Computed values

Within r²SCAN, monoclinic FeNbO4 (space group P2/c) (remark: not the ground state) is found to have a formation energy from the elements of -2.39 eV per atom.

Within DFT-LDA, InVP2Br2 (space group P-6m2) (+0.5% biaxial strain in the (0001) plane) is found to have a cell volume per atom of 22.0 Å3/atom.

ScInAlN3 (space group P3m1) (strained +3.6% in shear between [1-100] and [0001]) was studied in AM05, where its calculated minimum direct energy gap equals 1.394 eV.

ordered Cs0.75Rb0.25Cl (space group Cmmm) ((001) in-plane biaxial strain of +2%) was studied in GGA-PBE, where its E_strain equals 2.825 meV atom⁻¹ and its direction-averaged in-plane stress σip (positive for tension) equals 0.703 GPa.

GaScO3 (space group R3c) was studied in DFT-LDA (remark: doubtful), where its mh* (harmonic average over directions) equals 1.958 m₀.

Within SevenNet-l3i5 (machine-learned potential), Nb2CN (space group Pmm2) ((100) in-plane biaxial strain of -2%) is found to have a cell volume per atom of 11.2 Å3/atom.

Within Tersoff (force field), hexagonal diamond Si (space group P63/mmc) is found to have a cell volume per atom of 20.0 Å3/atom. When Si (Fd-3m) is measured, the volume is 20.02 Å³/atom (diffraction).

ZrTiCo2Bi2 (space group P-4m2) (on the lattice of ZrTiCo2Sb2) was studied in r²SCAN, where its mean nearest-neighbour distance equals 2.576 Å and its ⟨d⟩ from the Bi site to its 4 NNs equals 2.584 Å.

Within HSE06@PBE, Pb2TeO5 (space group C2/c) is found to have a calculated minimum direct energy gap of 3.500 eV.

TlInClBr (space group P4mm) (+2% [001] uniaxial strain, lateral dimensions fixed) was studied in PET-OMat-S (machine-learned potential), where its E_strain equals 0.539 meV atom⁻¹ and its applied uniaxial stress (σ > 0 for tension) equals 0.269 GPa.

Within HSE, Li2VSe2 (space group P-4m2) ((001)-layered antiferromagnetic order) is found to have a maximum local spin moment of 2.609 Bohr magnetons.

Within r²SCAN+D3(BJ), demicheleite-(Cl) (BiSCl) (space group Pnma) is found to have a unit-cell parameter a of 7.808 Å, a lattice constant b of 3.989 Å, a c of 9.919 Å, a crystal density of 5.945 g cm⁻³, a mean nearest-neighbour distance of 2.712 Å and a minimum distance from S to its nearest neighbors of 2.614 Å. Measurements on BiSCl (Pnma) find a = 7.751, b = 3.995, c = 9.992 Å (diffraction, on the paper's own axes) and a density of 6.04 g/cm³ (298 K, X-ray).

Within GGA-PBEsol, LaCuOS (space group P4/nmm) (uniaxial strain ∥ [110]: +1.5%) is found to have a calculated minimum direct energy gap of 1.544 eV. In experiments on unstrained LaCuOS (tetragonal layered LaCuOS-type, P4/nmm), the band gap is 3.14 eV (powder, optical absorption edge).

GeSi2O6 (space group C222) (uniaxial strain ∥ [001]: +0.8%) was studied in PET-OMat-S (machine-learned potential), where its cell volume per atom equals 14.9 Å3/atom.

W2IrCo5 (space group Amm2) was studied in GGA-PBEsol, where its formation energy from the elements equals -0.16 eV per atom.

NaHgP (space group P63mc) was studied in GGA-PBEsol, where its cell volume per atom equals 25.3 Å3/atom.

A two-dimensional structure of GeBiInTe4 was studied in GGA-PBE, where its me* equals 0.24 m₀.

Within PBE+D3(BJ), AsSbSeTe2 (space group Cm) is found to have a crystal density of 6.405 g cm⁻³, a mean nearest-neighbour distance of 2.698 Å, a unit-cell parameter a of 14.62 Å, a lattice constant b of 4.051 Å, a c of 9.329 Å and a lattice parameter β (conventional cell) of 94.90 degrees.

Pb3S2Se (space group I4/mmm) ((001) in-plane biaxial strain of +2.4%) was studied in GGA-PBE, where its frequency of the lowest Γ-point optical mode (negative values denote imaginary frequencies) equals -67.66 cm⁻¹.

Zr3VN (space group Cmcm) (same cell size and shape as Zr3AlN) was studied in GGA-PBE, where its magnetic moment per atom equals 0.47 μ_B/atom.

Zn2AsBr (space group R-3m) was studied in GGA-PBE (remark: without LO-TO splitting), where its top zone-centre optical mode equals 179 cm⁻¹.

In2NAs (space group P3m1) was studied in PBE+D3, where its DOS within ~0.2 eV of EF equals 0.204 states/eV per atom.

Within rigid-ion Morse (force field), ScAlO3 (space group R32) (-1.2% uniaxial strain along [0001]) is found to have an E_strain of 1.324 meV atom⁻¹ and an applied uniaxial stress (σ > 0 for tension) of -3.479 GPa.

HfSnS4 (space group I4_1/a) was studied in GGA-PBE (remark: doubtful: the gap is so narrow that the bands may be inverted), where its me* equals 0.20 m₀.

Within GGA-PBEsol, Nb2Cd3Bi4 (space group P-43m) is found to have a DOS within ~0.2 eV of EF of 0.811 states/eV per atom.

Within SCAN, ordered PtSi0.25Ge0.75 (space group Pm) (at p = 6 GPa) is found to have a DOS within ~0.2 eV of EF of 0.217 states/eV per atom.

Within PBE+D3(BJ), GeSSe (space group P3m1) is found to have a DOS within ~0.2 eV of EF of 0.186 states/eV per atom, an isotropic shear modulus μ (Hill approximation) of 21.83 GPa, a VRH Young's modulus of 55.30 GPa, a single-crystal elastic constant C11 of 127.2 GPa, a single-crystal elastic constant C12 of 46.32 GPa and a single-crystal elastic constant C13 of 14.60 GPa.

Na3Cl2I (space group P-3m1) was studied in GGA-PBE, where its cell volume per atom equals 26.7 Å3/atom.

rutile HfO2 (space group P4_2/mnm) ((001) in-plane biaxial strain of +1.6%) was studied in GW (G₀W₀@PBE), where its calculated minimum direct energy gap equals 5.645 eV. Measurements on unstrained HfO2 (monoclinic, P21/c) find a smallest direct gap of 5.61 eV (powder, 300 K, diffuse reflectance).

NiCu2Al6 (space group P-3m1) was studied in GGA-PBEsol, where its DOS within ~0.2 eV of EF equals 0.327 states/eV per atom.

Within PET-OMAD-S (machine-learned potential), CdSe (space group P6_3/mmc) (same cell size and shape as CdS) is found to have an isotropic shear modulus μ (Hill approximation) of 22.79 GPa, a VRH Young's modulus of 64.30 GPa, a single-crystal elastic constant C11 of 140.8 GPa, a single-crystal elastic constant C12 of 102.4 GPa, a single-crystal elastic constant C13 of 108.2 GPa and a single-crystal elastic constant C33 of 170.6 GPa. In the lab, unstrained CdSe (P63mc) shows a shear modulus of 15.3 GPa and a Young's modulus of 42 GPa.

Within PBE+U, Na2CaNiF7 (space group Ima2) is found to have a magnetic moment per atom of 0.27 μ_B/atom.